Simulation summary

compound	space group	case	method	remark	result	measured
tetragonal BaMnSb2	I4/mmm	+1% biaxial strain in (001), no Poisson relaxation	GGA-PBE	-	maximum spin magnetic moment on a single atom 3.819 μ_B; E(ε) − E(0) 1.806 meV/atom; average in-plane stress (tensile positive) 0.927 GPa	BaMnSb2 (I4/mmm): ordered moment 3.95 μB (for Mn, at 4 K, by neutron diffraction, on a single crystal)
6H-SiC	P63mc	+3% uniaxial strain along [0001]	PET-OMat-S (machine-learned potential)	-	E(ε) − E(0) 14.33 meV/atom; σ_uniaxial (tensile > 0) 14.39 GPa	-
monoclinic AgZn2GaO4	P2/m	[001] axis strained uniaxially by +2.4%	HSE06@PBE	-	calculated Eg^dir 2.430 eV	-
orthorhombic TaV	Cmmm	-	WC	-	D(E) averaged from about 0.2 eV below to about 0.2 eV above EF 1.712 states/eV per atom; average band velocity magnitude at EF 3.891 10⁵ m/s	-
NiAl7	Cmmm	-	LDA	doubtful: the k-mesh, or the interpolation on it, may be too coarse	D(E) averaged from about 0.2 eV below to about 0.2 eV above EF 0.388 states/eV per atom	-
rhombohedral ordered Sn0.0625Ge0.1875Si0.75	R3m	-0.75% biaxial strain parallel to (0001)	r²SCAN	-	cell length a 3.892 Å; length of lattice vector c 77.24 Å; density 3.312 g/cc; average nearest-neighbor distance 2.372 Å; smallest first-neighbour distance of germanium 2.389 Å; d_max from Ge to its first coordination shell 2.407 Å	-
cubic TaRu3	Pm-3m	under uniaxial strain of +1.5% in the [110] direction, other dimensions fixed	vdW-DF-C09	-	D(E) averaged from about 0.2 eV below to about 0.2 eV above EF 1.122 states/eV per atom; average band velocity magnitude at EF 4.814 10⁵ m/s; E(ε) − E(0) 5.330 meV/atom; σ_uniaxial (tensile > 0) 7.472 GPa	-
beta-Si3N4	-	+2% biaxial strain parallel to (0001)	RPBE	doubtful	conduction-band effective mass 0.73 m₀	Si3N4 (amorphous): electron mass 0.5 m_e (film, approximate value)
tetragonal CuSn3O4	P4mm	+3% biaxial strain parallel to (001)	optB88-vdW	-	D(E) averaged from about 0.2 eV below to about 0.2 eV above EF 0.234 states/eV per atom	-
rhombohedral ordered In0.75Al0.25P0.5As0.5	R3m	-	PET-OMAD-S (machine-learned potential)	-	heat of formation -0.3 eV/atom	-
WSTe	-	two-dimensional crystal	HSE	doubtful	ionization energy 4.6 eV	-
rhombohedral CuZnSn2O6	R3	-	GGA-PBE	-	D(E) averaged from about 0.2 eV below to about 0.2 eV above EF 0.446 states/eV per atom; spin polarization P close to the Fermi level -99.60 %; maximum spin magnetic moment on a single atom 0.610 μ_B	-
spinel Ni2GeO4	-	+0.75% biaxial strain parallel to (001)	r²SCAN	doubtful	conduction-band effective mass 0.35 m₀	-
orthorhombic CoPtPdRu	Pmmm	-	PET-OMat-S (machine-learned potential)	-	min. optical phonon freq. at Γ (imag. as negative) 113.0 cm^-1	-
monoclinic Si2GeO6	C2	+2.4% biaxial strain parallel to (001)	B3LYP	-	calculated Eg^dir 7.160 eV	-
orthorhombic GeS	-	-	LDA	-	calculated band gap Eg 0.8 eV	band gap 1.65 eV
monoclinic RhCu3Al8	C2	-	GGA-PBE	-	cell volume per atom 15 A^3/atom	-
monoclinic ordered PtRuGe0.5Si1.5	Pm	+3% biaxial strain in (001), no Poisson relaxation	r²SCAN	-	E(ε) − E(0) 33.62 meV/atom; average in-plane stress (tensile positive) 11.55 GPa	-
cubic VC	Fm-3m	in the unit cell of TiC	MACE-MPA-0 (machine-learned potential)	without LO-TO splitting	highest-frequency Γ mode without LO–TO splitting 307 cm^-1	-
rhombohedral BiSbSTe2	R3m	-	GGA-PBEsol	-	heat of formation 0.0 eV/atom	-
rhombohedral AuAgO8Cl2	R3m	-	MACE-MPA-0+D3(BJ) (machine-learned potential)	without LO-TO splitting	highest-frequency Γ mode without LO–TO splitting 1171 cm^-1	-
orthorhombic ordered RbCaCl2.5Br0.5	Cmmm	-	PET-MAD-S 1.6+D3(BJ) (machine-learned potential)	-	heat of formation -2.6 eV/atom	-
trigonal ordered Ge0.25Si0.75O2	P3	[0001] axis strained uniaxially by -1.6%	LDA	-	harmonic average of the effective mass of holes over crystal directions 1.767 m₀	-
TiW3CN3	P3m1	-	PET-OMat-S (machine-learned potential)	-	cell volume per atom 10 A^3/atom	-